| Crystal | Symmetry | System | expt. | Theory | Remark | Result |
|---|---|---|---|---|---|---|
| CGeSi₂ | #156 | arsenic-for-germanium substitution (As_Ge), site fraction 1/9 | - | DFT-PBE | - | a-axis lattice constant 3.468 Å; lattice parameter c 5.943 Å; average distance from the dopant site to its 4 nearest neighbors 2.346 Å; relative change in volume per atom 0.211 % |
| C₂NbTa | #123 | - | - | DFT-PBE | - | volume 11.1 Å³/atom |
| beta-gallium selenide | - | 2D form, number of layers: 1 | GaSe (phase not stated): electron affinity = 3.35 eV | PBE+D3(BJ) | - | EA 3.79 eV |
| 2H-SSeW | - | 2D form, number of layers: 1 | - | rev-vdW-DF2 | doubtful: it includes the strain energy of another functional's geometry | heat of formation -0.68 eV per atom |
| actinium dihydride | #225 | neutral actinium vacancy (V_Ac), supercell size: 48 atoms, chemical potential limit: H-rich | - | DFT-r2SCAN | - | defect formation energy 1.00 eV |
| Al₂Ga₃InN₆ | #6 | - | - | PET-MAD-S 1.6 (machine-learned potential) | - | heat of formation -0.86 eV per atom |
| Cd2SSe | P3m1 | (11-20) surface, 4.2 Å film | - | MS2 | doubtful: it includes the strain energy of another functional's geometry | surface energy per unit area 0.29 J/m^2 |
| NbS₇SeW₃ | #156 | neutral sulfur vacancy (V_S) (site 7 of 7), 36-atom supercell, referenced to the pure elements | - | r²SCAN+D3(BJ) | - | defect formation energy 2.76 eV |
| δ-Al₃Ni₂ | - | (0001) surface, 14.7 Å thick layer | - | DFT-PBE | - | nearest-neighbor distance averaged over all atoms 2.439 Å; slab thickness d between the centres of the outermost atoms 13.18 Å; shortest interatomic distance 2.424 Å |
| C40 tantalum disilicide | #180 | (0001) surface, 8.8 Å thick layer | TaSi2 (P6222): work function = 4.71 eV (298 K) | DFT-PBE | - | E_vac − EF 4.20 eV |
| MoTe₄W | - | phosphorus-for-tellurium substitution (P_Te) (site 2 of 4) in a sheet, 12.5% P substitution | - | optB88-vdW | doubtful | E_vac − EF 4.69 eV |
| germanium monosulfide | - | 2D form | - | DFT-HSE06 | - | ionization energy 5.50 eV |
| Ge₂SeTe | #8 | - | - | DFT-PBEsol | - | heat of formation -0.17 eV per atom |
| WMoN2 | P3m1 | neutral Mo vacancy (site 1 of 2), 32-atom cell | - | DFT-PBE | - | avg. 1NN radial relaxation around the defect (+ outward, − inward) 0.021 Å; greatest distance moved by any host atom 0.183 Å |
| Ta2O5 | Cmmm | (010) surface, 6.6 Å film | bulk Ta2O5 (Amm2): band gap = 4.0 eV (powder, diffuse reflectance) | DFT-PBE | - | theoretical minimum direct band gap 2.919 eV |
| S₃Sc₄Se₂Te | - | 2D form | - | PET-OMAD-S (machine-learned potential) | - | heat of formation -1.70 eV per atom |
| CTaTi | #156 | (112̄0) surface, 7.6 Å thick layer | - | optB88-vdW | - | E_vac − EF 3.58 eV |
| GeSi | #45 | (100) surface, 13.5 Å film with H-terminated surfaces | - | r²SCAN+rVV10 | - | EA 4.19 eV |
| Co₂NiSi₃Ti₃ | #38 | (110) surface, 5.2 Å thick layer | - | DFT-PBE | - | average DOS within approximately ±0.2 eV of the Fermi level 0.947 states/eV per atom |
| InN₃ScY | #107 | (110) surface, 9.4 Å thick layer | - | DFT-PBE | doubtful: it includes the strain energy of another functional's geometry | surface energy per unit area 0.78 J/m^2 |
| TaWMoRu | F-43m | neutral Ru-on-Mo antisite, 32-atom cell | - | DFT-PBEsol | - | average DOS within approximately ±0.4 eV of the Fermi level 0.780 states/eV per atom |
| BiSbGa2Te6 | Pm | sheet, 2 layers | - | PBE+D3(BJ) | doubtful | ionization energy 4.72 eV |
| CSi3 | R3m | In substituting for Si (next to 3 C), 1 in 21 | - | PET-OMAD-S (machine-learned potential) | - | substitution energy E_sub 0.12 eV |
| InNiPdSb | #31 | (100) surface, 7.3 Å thick layer | - | optB88-vdW | doubtful: it includes the strain energy of another functional's geometry | surface energy per unit area 1.17 J/m^2 |
| thorium monoarsenide | #225 | - | volume = 26.62 Å³/atom (diffraction) | rev-vdW-DF2 | - | volume 26.9 Å³/atom |
| HfW | #65 | (100) surface, 10.0 Å thick layer | - | DFT-PBE | - | E_vac − EF 3.67 eV |
| BrCs₂I₅Sn | #107 | antimony-for-tin substitution (Sb_Sn), site fraction 1/4 | - | DFT-r2SCAN | - | substitution energy E_sub 0.80 eV |
| wurtzite MgSe | P63mc | (11-20) surface, 4.2 Å film | - | PW91 | - | ionization energy 6.40 eV |
| alumina | #148 | germanium-for-aluminum substitution (Ge_Al) (site 1 of 3), 25% Ge substitution | undoped Al2O3 (phase not stated): band gap = 8.85 eV (perpendicular orientation) | PBE0 | doubtful | theoretical largest gap near EF 3.024 eV |
| Cs5ClBr4 | I4/m | (100) surface, 16.9 Å film | - | PET-OMAD-S (machine-learned potential) | - | surface energy per unit area 0.11 J/m^2 |
| GeMoSi | #107 | - | - | PET-OMat-S (machine-learned potential) | - | Hill shear modulus 140.4 GPa; VRH Young's modulus 332.2 GPa; C11 323.2 GPa; C12 113.2 GPa; C13 81.47 GPa; C33 373.1 GPa |
| GeO₈SiSn₂ | #35 | - | - | PBE0 | - | theoretical largest gap near EF 3.698 eV; theoretical energy of the lowest unoccupied state relative to the highest occupied state 3.698 eV |